DFT results

Within r2SCAN, a neutral native oxygen interstitial (O(i)) in CuBa4NaC2O10 [I-42m] (supercell of 36 atoms) (remark: doubtful) is found to have a computed largest energy gap near the Fermi level of 2.158 eV. Within HSE06, phosphorus at the nitrogen position (P(N)) in Al2GaInN4 [P-42c] (1 of 16 replaced) is found to have a computed largest energy gap near the Fermi level of 1.954 eV and a computed energy of the lowest unoccupied state relative to the highest occupied state of 1.954 eV. Tl substituting for Cd (site 5 of 5) in Cd5ZnSe5Te [Pmm2] (1 in 10) was studied in HSE06, where its computed largest energy gap near the Fermi level equals 0.440 eV and its computed energy of the lowest unoccupied state relative to the highest occupied state equals 0.000 eV. Within DD-RSH-CAM, V2HfO7 [Pa-3] is found to have a computed largest energy gap near the Fermi level of 5.874 eV and a computed energy of the lowest unoccupied state relative to the highest occupied state of 5.874 eV. A neutral vacancy on the selenium sublattice (V(Se)) (next to 4 Zn) in ordered Mg0.5Zn0.5Se [Cm] (in-plane biaxial strain of +0.8%, (10-10) orientation (pseudocubic {211}), 32-atom simulation cell) was studied in SOGGA, where its computed largest energy gap near the Fermi level equals 1.336 eV and its computed energy of the lowest unoccupied state relative to the highest occupied state equals 1.336 eV. CsRb3Cu2P2 [Pm] was studied in HSE06, where its computed largest energy gap near the Fermi level equals 1.676 eV and its computed energy of the lowest unoccupied state relative to the highest occupied state equals 1.676 eV. monoclinic VLaO4 was studied in mBJ, where its computed largest energy gap near the Fermi level equals 4.336 eV and its computed energy of the lowest unoccupied state relative to the highest occupied state equals 4.336 eV. In the lab, it shows a band gap of 3.5 eV (monoclinic monazite, powder). Mercury at the zinc position (Hg(Zn)) in wurtzite-derived Zn2PN3 (25% Hg substitution) was studied in AM05, where its computed largest energy gap near the Fermi level equals 1.730 eV and its computed energy of the lowest unoccupied state relative to the highest occupied state equals 1.730 eV. Experimentally, Zn2PN3 (Cmc21) has an optical gap of 3.7 eV (at an unstated temperature, by diffuse reflectance spectroscopy, on a powder). Within HSE06, MoCaSr2N4 [Pmn21] is found to have a computed largest energy gap near the Fermi level of 3.122 eV and a computed energy of the lowest unoccupied state relative to the highest occupied state of 3.122 eV. Within HSE06, As substituting for S (next to 4 Zn) in MgZn2S3 [I-4m2] (16.7% As) is found to have a computed largest energy gap near the Fermi level of 2.718 eV and a computed energy of the lowest unoccupied state relative to the highest occupied state of 0.000 eV. Phosphorus at the oxygen position (P(O)) (2-fold site) in RbIO3 [Pmn21] (1 of 24 replaced) was studied in SOGGA11, where its computed largest energy gap near the Fermi level equals 2.026 eV and its computed energy of the lowest unoccupied state relative to the highest occupied state equals 0.382 eV. Measurements on undoped RbIO3 (R3m) find an optical gap of 4.0 eV (at an unstated temperature). A neutral selenium-on-tin antisite defect (Se(Sn)) (site 1 of 4) in Sn4ZrS2Se8 [P3m1] (supercell of 45 atoms) was studied in HISS, where its computed largest energy gap near the Fermi level equals 1.194 eV and its computed energy of the lowest unoccupied state relative to the highest occupied state equals 1.194 eV.